We ran optB86b-vdW on CdI2-type cobalt diiodide and found that its mean atomic volume is 27.0 Å³/atom.
When covellite cupric sulfide is calculated with B3LYP, the mean atomic volume is 18.2 Å³/atom. In the lab, it shows a volume of 17.01 Å³/atom (diffraction).
We ran vdW-DF3-opt2 on thio-LISICON Li4GeS4 and found that its mean atomic volume is 18.4 Å³/atom. In experiments on it, the volume is 18.59 Å³/atom (diffraction).
We ran r2SCAN meta-GGA on ThOTe (thorium oxytelluride) (space group P4/nmm, #129) (remark: it relaxed far from the starting structure) and found that its mean atomic volume is 24.4 Å³/atom. Measurements on ThOTe (P4/nmm) find a volume of 21.27 Å³/atom (100 K, diffraction).
When Hg3K2S8Sn2 (space group Aea2, #41) is calculated with vdW-DF3-opt2, the mean atomic volume is 27.2 Å³/atom. Experiment gives it a volume of 27.20 Å³/atom (293 K, diffraction).
When YCd4O(BO3)3 (space group Cm) is calculated with LAK, the mean atomic volume is 12.3 Å³/atom. As measured, YCd4O(BO3)3 (Cm) has a volume of 11.94 Å³/atom (293 K, diffraction).
When orthorhombic ZnSiN2 (space group Pna21) is calculated with rev-vdW-DF2, the mean atomic volume is 10.4 Å³/atom.
We ran OFR2 on klockmannite copper monoselenide (space group P63/mmc, #194) and found that its mean atomic volume is 19.5 Å³/atom. When it is measured, the volume is 19.31 Å³/atom (diffraction).
When rock-salt RbI (space group Fm-3m) is calculated with optB86b-vdW, the mean atomic volume is 48.7 Å³/atom. Experiment gives RbI (Fm-3m) a volume of 49.47 Å³/atom (diffraction).
We ran DFT (PBEsol) on Ba4O10Ru3 (space group Cmce, #64) and found that its mean atomic volume is 14.3 Å³/atom.
When α-calcium tetraborate is calculated with optB88-vdW, the mean atomic volume is 9.9 Å³/atom.
When B3Ba6S12Sb (space group P21/c, #14) is calculated with r2SCAN-L, the mean atomic volume is 25.8 Å³/atom. In the lab, it shows a volume of 25.59 Å³/atom (293 K, diffraction).
When Fe2P-type palladium silicide is calculated with r2SCAN+D4, the mean atomic volume is 14.0 Å³/atom. Experiment gives it a volume of 13.94 Å³/atom (diffraction).
When Nb2CAs MAX phase (space group P63/mmc) is calculated with B3LYP, the mean atomic volume is 14.7 Å³/atom.
When TlBiTe2 (thallium bismuth telluride) (space group R-3m, #166) is calculated with DFT (PBEsol), the mean atomic volume is 33.8 Å³/atom.
When 2MC-IO7Sb5 is calculated with rVV10, the mean atomic volume is 19.6 Å³/atom. In the lab, it shows a volume of 19.20 Å³/atom (diffraction).
When hexagonal praseodymium sesquioxide is calculated with PBE+D3, the mean atomic volume is 15.9 Å³/atom. As measured, Pr2O3 (P321) has a volume of 15.40 Å³/atom (diffraction).
We ran MS2 on trigonal tellurium and found that its mean atomic volume is 32.6 Å³/atom. As measured, it has a volume of 33.77 Å³/atom (diffraction).
We ran r2SCAN+D3 on wurtzite beryllia (space group P63mc, #186) and found that its mean atomic volume is 6.8 Å³/atom. Measurements on it find a volume of 6.90 Å³/atom (diffraction).
When Tl3AsSe3 (thallium arsenic selenide) (space group R3m, #160) is calculated with vdW-DF-cx, the mean atomic volume is 28.1 Å³/atom. As measured, it has a volume of 28.50 Å³/atom (diffraction).
We ran rVV10 on rock-salt vanadium mononitride and found that its mean atomic volume is 9.0 Å³/atom. Measurements on it find a volume of 8.82 Å³/atom (293 K, diffraction).
We ran r2SCAN0 on K3Nb2AsSe11 (space group Cc) and found that its mean atomic volume is 28.8 Å³/atom. Measurements on it find a volume of 27.76 Å³/atom (diffraction).
We ran RPBE on farringtonite Mg3(PO4)2 (space group P21/c) and found that its mean atomic volume is 13.2 Å³/atom. In the lab, it shows a volume of 12.18 Å³/atom (diffraction).
When Be2C (beryllium carbide) (space group Fm-3m, #225) is calculated with revPBE, the mean atomic volume is 6.9 Å³/atom. Experimentally, Be2C (Fm-3m) has a volume of 6.77 Å³/atom (diffraction).
We ran HSE06+D3 on A15 niobium-germanium (space group Pm-3n, #223) and found that its mean atomic volume is 16.1 Å³/atom. As measured, it has a volume of 17.25 Å³/atom (diffraction).
When Zn2SiO4 (space group R-3) is calculated with vdW-DF3-opt2, the mean atomic volume is 12.6 Å³/atom. As measured, it has a volume of 12.42 Å³/atom (diffraction).
When lawsonite (CaAl2Si2O7(OH)2·H2O) (space group Cmcm, #63) is calculated with r2SCANh, the mean atomic volume is 8.8 Å³/atom. Experimentally, it has a volume of 8.88 Å³/atom (295 K, diffraction).
When CsYHgSe3 (space group Cmcm) is calculated with PBE+D3, the mean atomic volume is 30.8 Å³/atom. In experiments on it, the volume is 30.65 Å³/atom (153 K, diffraction).
We ran HSE06 hybrid DFT on low-temperature germanium(IV) sulfide (space group Fdd2, #43) (remark: it relaxed far from the starting structure) and found that its mean atomic volume is 28.8 Å³/atom. Experiment gives it a volume of 24.82 Å³/atom (diffraction).
We ran r2SCANh on perovskite erbium orthoferrite and found that its mean atomic volume is 10.9 Å³/atom. As measured, it has a volume of 11.15 Å³/atom (diffraction).
When monoclinic Berthollet's salt is calculated with r2SCAN meta-GGA, the mean atomic volume is 17.0 Å³/atom. When KClO3 (P21/m) is measured, the volume is 17.05 Å³/atom (diffraction).
When cubic potassium manganese trifluoride is calculated with DFT (PBE), the mean atomic volume is 15.4 Å³/atom. When KMnF3 (Pm-3m) is measured, the volume is 14.70 Å³/atom (298 K, diffraction).